Q: What does r2SCAN meta-GGA give for ordered GaTe₀.₅Se₀.₅ (space group R3m)?
A: The electronic part of the relative permittivity at the r²SCAN level is 7.96.

Q: What does r2SCAN+rVV10 give for MoO₃ (space group R3m)?
A: The bulk modulus B is 123 GPa.

As measured, GeAs (monoclinic layered, C2/m) has a band gap of 0.8 eV (single crystal, 77 K, scanning tunnelling spectroscopy).
Q: What does r2SCAN+rVV10 give for GeAs (space group R3m)?
A: The computed band-gap energy is 0.00 eV.

Task: estimate the r2SCAN meta-GGA result for ReIrB₂ (space group Imm2).
Answer: computed band-gap energy 0.00 eV

Task: estimate the r2SCAN meta-GGA result for Sc3HfSi4O13N (space group P2/m).
Answer: net magnetization 0.00 μ_B/atom

Task: estimate the r2SCAN+U+rVV10 result for IrV₃O₉ (space group C2/c).
Answer: bulk modulus B 45 GPa

Q: What does r2SCAN meta-GGA give for ZnAlIrO₄ (space group Imma)?
A: The ΔHf is -1.88 eV atom⁻¹.

Q: What does r2SCAN meta-GGA give for Sr2In3GaAs4 (space group P3m1)?
A: The cell volume per atom is 27.5 Å³/atom.

Q: What does AMSET without the carriers' screening of phonons (r2SCAN's bands fitted to HSE06's, with spin-orbit coupling) give for chalcopyrite-ordered GaSb₀.₅As₀.₅?
A: The AMSET carrier mobility at a p-type doping level of 10¹⁹ cm⁻³ and T = 600 K is 126 cm²/(V s).

Q: What does r2SCAN meta-GGA give for the (211) surface of AcAlO3 (space group Pm-3m)?
A: The surface energy per unit area is 1.55 J/m2.

Task: estimate the r2SCANh result for NdTiTaO6 (space group Pna21).
Answer: optical permittivity ε_opt 4.87, min ω_opt(Γ) 56 cm⁻¹ and highest Γ-point phonon frequency including LO–TO splitting 871 cm⁻¹

Q: What does r2SCAN meta-GGA give for a monoclinic AlNbO₄(001) slab?
A: The surface energy per unit area is 0.89 J/m2.

Task: estimate the r2SCAN meta-GGA result for LiLuSi (space group F4̄3m).
Answer: net magnetization 0.00 μ_B/atom

Task: estimate the r2SCAN meta-GGA result for Hg2SeS (space group I-42d).
Answer: calculated density 7.64 g/cm^3, signed distance to the hull of all other phases (positive above) 13 meV/atom and density of states at the Fermi level 0.01 per eV per atom

Task: estimate the r2SCAN+rVV10 result for Li₂HgTe₂ (space group Fdd2).
Answer: calculated density 5.71 g/cm^3, signed distance to the hull of all other phases (positive above) 66 meV/atom and atomisation energy per atom 2.50 eV atom⁻¹

Task: estimate the r2SCAN, with independent particles result for Ba₄Pb₃Ti₄Nb₄O₂₄ (space group P4̄3m) (gap: HSE06).
Answer: film thickness required to reach an optical density of 3 at 193 nm 72 nm, thin-film refractive index (n) at λ = 193 nm 2.19 and imaginary part of the film's refractive index at 193 nm 1.44

Q: What does r2SCAN meta-GGA give for the (01-12) surface of ScTi2N3 (space group P-3m1)?
A: The vacuum work function is 2.48 eV.

Q: What does r2SCAN+rVV10 give for InPbBi (space group P6₃mc)?
A: The cell volume per atom is 30.0 Å³/atom.

Q: What does r2SCAN's bands fitted to HSE06's (with spin-orbit coupling) give for NaInSb₂ (space group P4̄2₁m) (temperature: 600, bands: hse06, carriers: holes, doping: 19)?
A: The band-gap energy of the bands employed, from HSE06 with spin-orbit coupling (SOC) is 0.53 eV.

Task: estimate the r2SCAN+rVV10 result for Cs₈Hf₅O₂H₂F₃₀ (space group P1̄).
Answer: cell volume per atom 17.0 Å³/atom

Task: estimate the r2SCAN, from the Fermi surface result for SrY₂Te₃ (space group P6₃/mmc).
Answer: direction-averaged plasma frequency 3.07 eV

Q: What does r2SCAN meta-GGA give for PdGe₂O₆ (space group P4₂/mnm)?
A: The ΔHf is -1.36 eV atom⁻¹.

Q: What does r2SCAN+U give for MoO (space group P4₂/mmc)?
A: The modulus of rigidity is 28 GPa and the E is 79 GPa.

Task: estimate the r2SCAN meta-GGA result for the (211) surface of Tl3TaO4 (space group I-43m) (remark: perhaps lowered by a distortion).
Answer: surface energy per unit area 0.07 J/m2